First-principles data

When HgAg4As2 (space group R-3m) is calculated with PET-OMat-S (machine-learned potential), the elastic constant C11 is 41.17 GPa, the elastic constant C12 is 121.2 GPa, the elastic constant C13 is 51.41 GPa, the elastic constant C33 is 55.95 GPa and the elastic constant C44 is -33.28 GPa. When ordered In0.5Ga0.5As (space group Cmmm) is calculated with mBEEF, the density of states within about 0.2 eV of the Fermi level is 0.460 states/eV per atom. We ran HSE06 on YMnCuAs2 (space group I-4m2) (remark: not the ground state) and found that its magnetic moment is 0.82 μB per atom. We ran TASK on Ni2GeSi (space group P4/nmm) (+3% biaxial strain in the (001) plane, other dimensions held) (remark: doubtful) and found that its density of states within about 0.2 eV of the Fermi level is 0.290 states/eV per atom. We ran r2SCAN on ordered Mg0.4Cd0.2Zn0.4Te (space group I-4m2) and found that its electron effective mass is 0.15 electron masses. In experiments on WSSe (alloy, P63/mmc), the optical gap is 1.77 eV (1 layer, micro-photoluminescence peak). We ran SCAN+rVV10 on WSSe (space group R3m) and found that its theoretical smallest direct gap is 1.791 eV. When ordered Cd2Ge0.5Si0.5O4 (space group P2/m) (+1.6% (010) biaxial strain) is calculated with PBEsol, the theoretical band gap is 0.59 eV. When MnPd3 (space group P63/mmc) is calculated with LDA (remark: doubtful), the spin polarisation near the Fermi level is -0.33 %.